First-principles data

YbCuSi [P63/mmc] by r²SCAN → volume 19 Å³ per atom [measured: volume = 17.60 Å³/atom (diffraction)]
LiPd2Cd [P4/mmm] by r²SCAN → density 8.92 g/cm³, energy above competing phases 6 meV/atom, cohesive energy 3.17 eV/atom, states at Fermi level 0.27 per eV per atom
RbMg2Ta3O10 [P4/mmm, tetragonal] by HSE → calculated least direct gap 3.81 eV, density 6.13 g/cm³, energy above competing phases 245 meV/atom
SrGa2 [P6/mmm, hexagonal] by r2SCAN, for the best-conducting or the mean polarisation → energy of the lowest plasmon for the best-conducting or the mean polarisation 11.76 eV
MgNH [P4/nmm, tetragonal] by rev-vdW-DF2 → density 1.94 g/cm³, energy above competing phases 20 meV/atom
ScNi4SnH [F-43m, cubic] by r²SCAN → energy of formation -0.3 eV per atom
MnThSe3 [Cmcm] by r²SCAN → density 7.17 g/cm³, energy above competing phases 7 meV/atom, cohesive energy 4.94 eV/atom
ZrSCl6 [P-1] by an optimally tuned hybrid with spin-orbit coupling → calculated band gap 5.8 eV
Pb3BiCuSnTe6 [P6_3, hexagonal] by r²SCAN → energy of formation -0.3 eV per atom
WIrGa [F-43m, cubic] by r2SCAN+rVV10 → volume 17 Å³ per atom
Ac2BiPo [P4/mmm, tetragonal] by r²SCAN → density 8.91 g/cm³, energy above competing phases 12 meV/atom, cohesive energy 4.27 eV/atom, states at Fermi level 0.41 per eV per atom
YSn4O(PO4)3 [P63], gap: G0W0 by the Bethe-Salpeter equation (on r2SCAN's bands) → binding energy of the lowest singlet exciton by the Bethe-Salpeter equation 0.602 eV, height of the first bright exciton above the lowest singlet 0.000 meV, separation of the lowest singlet from the first that isn't dark 0.000 meV, total oscillator strength of the first bright exciton 0.84 per nm³, best-polarised oscillator strength of the first bright exciton 1.3 per nm³, height of the lowest singlet exciton above the lowest triplet 533.5 meV
ThNi2B6 [Immm, orthorhombic] by r²SCAN → net moment 0.0 μB per atom
NbSbO4 [Cc, monoclinic] by r²SCAN → electronic permittivity 5.60, lowest optical vibration 72 cm⁻¹, highest vibration at Γ, with the longitudinal shift 905 cm⁻¹, largest principal refractive index 2.40, largest principal Born charge of Nb 8.46 e
ScNi2Pb [Fm-3m] by PET-OMAD, Reuss's bound at 300 K (on a structure that the potential relaxed and DFT didn't) → Reuss bulk modulus at 300 K by a learned potential 115 GPa
MgSnTe2 [P3m1, trigonal] by r2SCAN+rVV10 → volume 34 Å³ per atom
CeTh2O4Se2 [I4/mmm] by HSE → calculated band gap 0.8 eV
Pd2BeAl [P4/mmm, tetragonal] by r²SCAN → net moment 0.0 μB per atom
NaLiSO4 [I-4, tetragonal] by HSE → calculated band gap 7.7 eV
Ba3Sc2O6 [I4/mmm, tetragonal] by r²SCAN → energy of formation -3.3 eV per atom
KSrCu2P2 [P-3m1, trigonal] by r²SCAN → volume 22 Å³ per atom
PbMn2O6 [P-31m, trigonal] by r2SCAN+rVV10 → volume 11 Å³ per atom
Tb2NiAsP [P6_3/mmc, hexagonal] by GGA-PBEsol → mean linear thermal expansion at 300 K in the full quasi-harmonic approximation by PBEsol 9.4 10⁻⁶/K, share of the other modes' expansion at 300 K that stiffening modes cancel, by PBEsol 1 %
PbHfF6 [Cmme, orthorhombic] by r²SCAN → energy of formation -3.5 eV per atom